According to DFT-LDA, ordered PtAl0.5Ga0.5 [P4/mmm] has a DOS within ~0.4 eV of EF of 0.426 states/eV per atom.
According to DFT-LDA, Au3Ag [Pmm2] has a DOS within ~0.4 eV of EF of 0.279 states/eV per atom.
According to DFT (r2SCAN), PdAu [Pmma] (cell parameters taken from AuAg) has a DOS within ~0.4 eV of EF of 0.805 states/eV per atom, a Drude ħω_p (rms average over x, y and z) of 5.264 eV and a direction-averaged ρλ of 11.84 10⁻¹⁶ Ω m².
At the hybrid DFT (HSE06) level, GaZnPt6 [Cmmm] shows a DOS within ~0.4 eV of EF of 0.697 states/eV per atom and a highest zone-center phonon frequency of the computed cell of 193.7 1/cm.
According to DFT (PBEsol), Ni2CuPt3Nb6 [C2/m] has a DOS within ~0.4 eV of EF of 0.690 states/eV per atom, an arithmetic mean of the Voigt and Reuss shear moduli of 88.34 GPa, a modulus of elasticity (Hill average) of 234.6 GPa, a highest zone-center phonon frequency of the computed cell of 268.8 1/cm, a ΔH_mix relative to Nb2PtNi (P4/mmm) and Nb2PtCu (P4/mmm) of -2.358 meV per atom and a Poisson's ratio νH in the Hill approximation of 0.328.
At the r2SCAN+rVV10 level, Nb6CN5 [R32] shows a DOS within ~0.4 eV of EF of 0.318 states/eV per atom.
At the DFT (r2SCAN) level, TiMo3 [Immm] shows a DOS within ~0.4 eV of EF of 0.778 states/eV per atom and a highest zone-center phonon frequency of the computed cell of 298.1 1/cm.
At the DFT (PBEsol) level, ordered SrSnAs0.5P0.5 [Pm] shows a DOS within ~0.4 eV of EF of 0.418 states/eV per atom and a highest zone-center phonon frequency of the computed cell of 262.5 1/cm.
According to hybrid DFT (HSE06), TaAl2 [P4/mmm] has a DOS within ~0.4 eV of EF of 0.444 states/eV per atom and a highest zone-center phonon frequency of the computed cell of 357.1 1/cm.
According to N12, ordered In3Se1.5S0.5 [Pm] has a DOS within ~0.4 eV of EF of 0.227 states/eV per atom and a ΔH_mix relative to In3Se2 (R-3m) and In3S2 (R-3m) of 3.639 meV per atom.
At the WC level, Cu5Sr [F-43m] shows a DOS within ~0.4 eV of EF of 0.472 states/eV per atom and a highest zone-center phonon frequency of the computed cell of 305.0 1/cm.
According to AM05, Sn2Ge7Si [Cm] has a DOS within ~0.4 eV of EF of 0.048 states/eV per atom.
At the MS0 level, Ga3PdIr2 [P4/mmm] shows a DOS within ~0.4 eV of EF of 0.243 states/eV per atom.
According to DFT (PBEsol), Rh9Ta2Zr [P-3m1] (uniaxially strained by -1% along [11-20]) has a DOS within ~0.4 eV of EF of 0.677 states/eV per atom, a strain energy of 1.978 meV per atom and a tension-positive uniaxial stress of -4.410 GPa.
At the HISS+SOC level, NbHf3S8 [P-3m1] shows a DOS within ~0.4 eV of EF of 0.295 states/eV per atom.
At the DFT (r2SCAN) level, Ga4Mn [Im-3m] (under biaxial strain of +2% in the (001) plane, other dimensions fixed) shows a DOS within ~0.4 eV of EF of 0.258 states/eV per atom, a highest zone-center phonon frequency of the computed cell of 317.8 1/cm, a largest local spin magnetic moment μ_spin of 2.175 μ_B, a strain energy of 8.558 meV per atom and an average in-plane stress (tensile positive) of 3.755 GPa. When unstrained Ga4Mn (cubic PtHg4 type, Im-3m) is measured, the ordered moment is 0.8 μB (for Mn, 1.5 K, neutron powder diffraction).
According to SCAN+rVV10, Hf4In [Immm] has a DOS within ~0.4 eV of EF of 0.908 states/eV per atom.
At the r2SCAN+rVV10 level, TaZrHfN3 [C2/c] shows a DOS within ~0.4 eV of EF of 0.340 states/eV per atom.
At the PBEsol+D3 level, AuIn4 [Ccce] shows a DOS within ~0.4 eV of EF of 0.390 states/eV per atom.
At the hybrid DFT (HSE06) level, Cu4Sn [I4/m] shows a DOS within ~0.4 eV of EF of 0.201 states/eV per atom and a highest zone-center phonon frequency of the computed cell of 192.6 1/cm.
At the DFT (r2SCAN) level, WTaN2 [P31m] (remark: doubtful) shows a DOS within ~0.4 eV of EF of 0.491 states/eV per atom.
At the DFT (PBEsol) level, Fe2La2Si2C [C2/m] shows a DOS within ~0.4 eV of EF of 0.537 states/eV per atom and a highest zone-center phonon frequency of the computed cell of 826.8 1/cm.
At the AM05 level, TiZr4WN6 [P4mm] (cell parameters taken from HfZr4TiN6) shows a DOS within ~0.4 eV of EF of 0.453 states/eV per atom.
At the HSE12 level, Zr8LiPdAg2 [I4/mmm] (+1.5% shear strain between [100] and [001]) shows a DOS within ~0.4 eV of EF of 0.415 states/eV per atom, a strain energy of 0.792 meV per atom and a stress in shear of 0.831 GPa.